First-principles data

Cu2CdGeSe2Te2 [No. 5] / GGA-PBEsol / V/N: 25.2 Å^3/atom
Ga2PAs [Pmn21] / PET-OMAD-S (machine-learned potential) / V/N: 21.3 Å^3/atom
InSbSeTe2 [No. 12] / optB88-vdW / V/N: 31.1 Å^3/atom
intermetallic TiAlAg2 [No. 63] / r²SCAN / V/N: 16.6 Å^3/atom
intermetallic TaIrCoAl [No. 160] / HISS / V/N: 14.3 Å^3/atom
SbAsN6 [No. 146], +1.5% strain applied along the [11-20] axis / r2SCAN+D4 / V/N: 11.7 Å^3/atom
K3TlF4 (potassium thallium fluoride) [No. 221] / PET-MAD-S 1.6 (machine-learned potential) / V/N: 19.7 Å^3/atom
InGeTe2 [No. 166], +0.5% strain applied along the [1-100] axis / PET-OMat-S (machine-learned potential) / V/N: 28.9 Å^3/atom
Li2SiSe3 [No. 9] / r²SCAN / V/N: 22.9 Å^3/atom
Cs2PbSb2 (cesium lead antimonide) [No. 72] / PET-OMat-S (machine-learned potential) / V/N: 50.9 Å^3/atom
F [R-3m], at 2 GPa / HSE06+D3 (remark: doubtful: two programs disagree under rVV10) / V/N: 13.2 Å^3/atom
In3GaSb4 [I-42m] / GGA-PBEsol / V/N: 33.0 Å^3/atom
ordered Hf1.5Zr0.5N [No. 38] / r2SCAN+D3(BJ) / V/N: 15.4 Å^3/atom
AgAuCdSiS4 [No. 82] / HSE / V/N: 22.2 Å^3/atom
Nb7Au [P4/mmm] / GFN1-xTB (tight binding) / V/N: 17.9 Å^3/atom
ordered CdS0.25Se0.5Te0.25 [No. 8] / HSE / V/N: 29.5 Å^3/atom
ZrVSb [I4/mmm] / SOGGA11 / V/N: 20.3 Å^3/atom
AgGaC4N4 [P-43m] / GGA-PBEsol / V/N: 22.9 Å^3/atom
BeZn4S4Te [No. 160], -3.6% strain applied along the [11-20] axis / r²SCAN / V/N: 19.9 Å^3/atom
ordered In0.25Ga1.25Al0.5O3 [No. 1] / GGA-PBEsol / V/N: 10.1 Å^3/atom
MgMnNi4Au2N2 [No. 139], (100)-plane biaxial strain: -2% / HSE (remark: not the ground state; doubtful) / V/N: 11.8 Å^3/atom
SrLa2Hg3 [P4/mmm] / PET-MAD-S 1.6 (machine-learned potential) / V/N: 30.3 Å^3/atom
Hf4InGa [C2/m] / r²SCAN (remark: doubtful: it relaxed to a cell whose proportions differ from the given one's by over 8%) / V/N: 20.8 Å^3/atom
intermetallic V5Zn [No. 65] / HSE03 / V/N: 13.3 Å^3/atom
delafossite AgAlO2 [R-3m], -0.8% biaxial strain in the (0001) plane / rVV10 / V/N: 11.3 Å^3/atom [expt.: unstrained AgAlO2 (P63/mmc): volume 11.09 Å³/atom (diffraction)]
BaMgAu2V2O8 [P-3] / GGA-PBEsol / V/N: 13.5 Å^3/atom
CsY2TlSe4 (cesium yttrium thallium selenide) [No. 187], -1% strain applied along the [0001] axis / r²SCAN / V/N: 30.7 Å^3/atom
Mg2YSi2 [P4/mmm], -1.6% biaxial strain in the (001) plane / HSE / V/N: 19.5 Å^3/atom
ordered Hf1.25Zr0.75O [No. 8] / N12 / V/N: 15.1 Å^3/atom
CrB-type yttrium monosilicide [No. 63], -1.5% strain applied along the [010] axis / CHGNet 0.3.0 (machine-learned potential) / V/N: 21.6 Å^3/atom
aluminum tantalate [No. 12] / r²SCAN / V/N: 11.7 Å^3/atom [expt.: volume 11.73 Å³/atom (diffraction)]
RbO2Cl [No. 63], (001)-plane biaxial strain: -0.5% / GGA-PBEsol / V/N: 19.8 Å^3/atom